Simulation summary

Crystal; Space group; Functional; Theoretical band-gap energy [eV]; expt.
LiTaN2; No. 166; HSE06; 2.13; -
SnICl; Imma; HSE06; 1.61; -
LiTl2YF6; No. 225; HSE06; 5.65; -
LaIr3Ga2; No. 65; r²SCAN; 0.00; -
Tl2PtS2; No. 64; r2SCAN+rVV10; 0.00; -
Hf2Ir2BiAs; No. 115; HSE06; 0.12; -
KTlCl4; No. 88; HSE06; 3.65; -
LaGaO3; No. 127; HSE06; 4.72; LaGaO3 (Pnma): band gap = 4.4 eV
Sr2ThTe4; No. 65; r²SCAN; 2.04; -
Mo2Si3; I4/mmm; r²SCAN; 0.00; -
In(SH)S; Pmn21; DD-RSH-CAM with spin-orbit coupling; 2.22; -
Li3CuS2; No. 72; HSE06; 3.06; -
Pb2AlSbO6; R3m; HSE06; 3.42; -
CuHS; No. 13; r2SCAN+D4; 1.80; -
GaAlI2Br2; No. 42; HSE06; 4.16; -
Be2In2Te5; No. 5; DD-r2SCANH with spin-orbit coupling; 1.90; -
Mg3CuAl5; P-3m1; r²SCAN; 0.00; -
Tl3InCl4; No. 25; HSE06; 2.31; -
CsBi4F13; I-4; HSE06; 6.47; -
Rb2KBiF6; No. 12; HSE06; 6.33; -
SrHI; No. 187; r2SCAN+rVV10; 3.55; -
Na2BaO(O2); No. 186; HSE06; 4.18; -
LiRhSe2; No. 164; HSE06; 1.31; -
Zr2Pt3AgSb3; No. 44; HSE06; 0.91; -